First-principles data

Compound, Space group, System, Functional, Remark, ω_max(Γ) [cm^-1], experiment
Ba2GaTaO6, P4/mmm, "+2.4% biaxial strain in the (100) plane, other dimensions held", PBEsol, without LO-TO splitting, 662, -
wurtzite InP, -, -1% [0001] uniaxial strain, r2SCAN+D4, without LO-TO splitting, 341, "unstrained InP (zincblende, F-43m): highest zone-centre phonon 308.2 cm⁻¹ (4.2 K, quoted from earlier work)"
VNbC, "P3m1, no. 156", -, MACE-MPA-0 (machine-learned potential), without LO-TO splitting, 516, -
Te-I, -, -, PBEsol, without LO-TO splitting, 125, "highest zone-centre phonon 142 cm⁻¹ (crystalline tellurium, Raman scattering)"